Within PBE, InGaO3 (space group I4/mcm) is found to have a ρ of 6.820 g/cm³, a mean nearest-neighbour distance of 2.014 Å, a length of lattice vector a of 5.552 Å, a cell parameter along the c axis of 7.347 Å and a mean bond length between the In site and its 4 nearest neighbours of 2.250 Å.
Within PBE, cubic PbMoO$_{3}$ (in the unit cell of BaMoO$_{3}$) is found to have a density of electronic states g(E) within roughly 0.2 eV on either side of the Fermi level of 0.450 states/eV per atom, a polycrystalline shear modulus in the Voigt-Reuss-Hill approximation of 44.01 GPa, a Young's modulus (Voigt–Reuss–Hill average) of 120.8 GPa, a C$_{11}$ of 242.9 GPa, a C$_{12}$ of 115.9 GPa and a C$_{44}$ of 34.32 GPa.
Cu2GaAl3 (space group Pmmm) was studied in PBE, where its volume per atom equals 17 A^3/atom.
rhombohedral K$_{4}$BePAs (space group #160) (shear strain of +2.25% between the [1$\bar{1}$00] and [0001] directions) was studied in PBE, where its mean nearest-neighbour distance equals 2.779 Å, its minimum first-shell coordination distance d$_{min}$ of Be equals 1.990 Å and its maximum first-shell bond length around beryllium equals 2.096 Å.
trigonal SiSn (space group #156) (biaxial ε$_{∥}$ = -2%, (11$\bar{2}$0) plane) was studied in MACE-MPA-0 (machine-learned potential), where its E$_{strained}$ − E$_{unstrained}$ equals 6.501 meV/atom and its mean in-plane stress (negative in compression) equals -1.917 GPa.
orthorhombic HfWSbP (space group #44) (biaxial ε$_{∥}$ = +2.4%, (001) plane) was studied in r²SCAN, where its calculated electronic band gap equals 0.0 eV.
NbP (space group P-6m2) was studied in r²SCAN, where its density of electronic states g(E) within roughly 0.2 eV on either side of the Fermi level equals 0.221 states/eV per atom and its Fermi-surface average of v$_{F}$ equals 3.486 10⁵ m/s.
α-CTa$_{2}$ was studied in PET-MAD-S 1.6 (machine-learned potential), where its polycrystalline shear modulus in the Voigt-Reuss-Hill approximation equals 124.2 GPa, its Young's modulus (Voigt–Reuss–Hill average) equals 319.0 GPa, its C$_{11}$ equals 429.9 GPa, its C$_{12}$ equals 138.7 GPa, its C$_{13}$ equals 156.2 GPa and its C$_{33}$ equals 461.5 GPa.
orthorhombic W$_{2}$CrO$_{9}$ (space group #65) was studied in PBE, where its θ$_{D}$ from elastic constants equals 604.1 K.
Al3NPAs (space group P3m1) (-1.6% biaxial strain in the (0001) plane) was studied in PBE, where its calculated electronic band gap equals 0.0 eV.
SrHfO3 (space group Imma) (-3% biaxial strain in the (001) plane) was studied in PBE (remark: doubtful), where its m$_{h}$* (harmonic average over directions) equals 0.702 m_0.
antifluorite sodium telluride (+1.6% [111] uniaxial strain) was studied in PW91, where its ε$_{s}$ equals 8.
tetragonal Fe$_{5}$B$_{2}$Ge (space group #140) (in the unit cell of Fe$_{5}$B$_{2}$Si) was studied in PBEsol, where its density of electronic states g(E) within roughly 0.4 eV on either side of the Fermi level equals 0.912 states/eV per atom, its degree of spin polarisation around E$_{F}$ equals -41.68 % and its maximum site-projected spin moment equals 2.046 Bohr magnetons.
γ-tungsten trioxide (biaxial ε$_{∥}$ = +2.4%, (100) plane) was studied in PBEsol, where its volume per atom equals 14 A^3/atom. Measurements on unstrained WO3 (P21/c) find a volume of 13.22 Å³/atom (diffraction).
Within PBE, tetragonal CoGa$_{3}$ (space group #136) (-0.5% [001] uniaxial strain) (remark: doubtful: the average over energy may be far from the value at the Fermi level itself, and can even change the other way) is found to have a density of electronic states g(E) within roughly 0.4 eV on either side of the Fermi level of 0.385 states/eV per atom.
Within PBE, monoclinic HfZrNb$_{2}$O$_{8}$ (space group #10) (+0.8% [001] uniaxial strain) (remark: doubtful) is found to have a density of electronic states g(E) within roughly 0.4 eV on either side of the Fermi level of 0.637 states/eV per atom.